Pt4Ir [R-3m] | Meep, on r2SCAN | wire-grid polarisation extinction ratio for 365 nm light 27.1 dB | 365 nm transmittance as a wire-grid polarizer 72 %
C-type FeP3O9 | r2SCAN+U (remark: without LO-TO splitting) | highest optical phonon frequency at Γ 1328 cm⁻¹
Ag2BeGeO4 [I-4] | derived from AMSET without the carriers' screening of phonons (r2SCAN's bands fitted to HSE06's, with spin-orbit coupling), and from the phonons' Boltzmann equation (r2SCAN) | ZT_max (n-type, T = 600 K, κ_ph scaled from 300 K) 0.142
CrRb2O3 [C2/c] | r2SCAN+U | bulk modulus B 56 GPa
zircon-type VLuO4 [I41/amd] | r2SCAN+D4 | bulk modulus B 153 GPa; vs expt.: bulk modulus = 147 GPa (powder, high-pressure X-ray diffraction in methanol-ethanol)
GaCuSeS (010) [Cc] | r2SCAN | ionization potential 5.36 eV
Ga4HgAs4S [R3m] | Boltzmann equation in the hybrid HSE06 | HSE06 BTE fraction of phonon thermal conductivity arising from intermode tunneling at 300 K 2.00 % | κ_L,max/κ_L,min at 300 K (HSE06, BTE) 5.26 | lowest principal lattice thermal conductivity (LTC) at 300 K from an HSE06 phonon BTE calculation 1.74 W/(m K) | mean frequency-normalised phonon linewidth at 300 K from HSE06 Boltzmann transport 1.20 % | directionally averaged HSE06 κ_L at 300 K 6.69 W/(m K)
Gd2CaO4 [Pnma] | HSE06 | calculated bandgap 5.00 eV